DFT results

* trigonal SSe₃W₂ [P3̄m1, no. 164], external pressure of 1 GPa: HSE06@PBE theoretical band gap 1.0 eV
* Li2Fe3TeO8 [P63mc], +2.25% biaxial strain in the (0001) plane: DFT (PBE) spin polarisation near the Fermi level -43.38 %, maximum local spin moment 3.875 μ_B, strain-induced change in total energy 5.408 meV atom⁻¹, mean in-plane normal stress in the tension-positive convention 4.102 GPa
* tetragonal Mo₄W [I4/m, no. 87], biaxially strained by +1.5% in the (100) plane: DFT (r2SCAN) theoretical band gap 0.0 eV
* hexagonal GeTe [P6₃/mmc, no. 194]: DFT-LDA average volume per atom 25 Å^3/atom; vs lab value: GeTe (Fm-3m): volume = 27.16 Å³/atom (diffraction)
* hexagonal Mo₂N₃Ta [P6̄m2, no. 187]: DFT (PBEsol) formation energy per atom -0.8 eV/atom
* cubic C₃GeTi₄ [P4̄3m, no. 215]: DFT (PBE) (remark: doubtful: it includes the strain energy of another functional's geometry) formation energy per atom 0.0 eV/atom
* GeSi3O8 [C2]: rev-vdW-DF2 average volume per atom 13 Å^3/atom
* TiSnF8, sheet, +2% biaxial strain in its plane: DFT (PBE) ionization potential (IP) 10.7 eV
* hexagonal InSe [P6₃/mmc, no. 194]: PBE+D3(BJ) formation energy per atom -0.4 eV/atom; vs lab value: InSe (rhombohedral, R3m): formation enthalpy = -118 kJ/mol, or -0.6115 eV/atom (298 K)
* stannite Cu₂HgSiTe₄: DFT (r2SCAN) formation energy per atom -0.2 eV/atom
* hcp Co [P63/mmc], +3.6% biaxial strain in the (0001) plane: DFT (r2SCAN) average volume per atom 11 Å^3/atom; vs lab value: unstrained Co (P63/mmc): volume = 11.07 Å³/atom (diffraction)
* orthorhombic CdK₂Sb₂Sr [Pmc2₁, no. 26]: DFT (r2SCAN) frequency of the lowest Γ-point optical mode (negative values denote imaginary frequencies) 49.21 cm^-1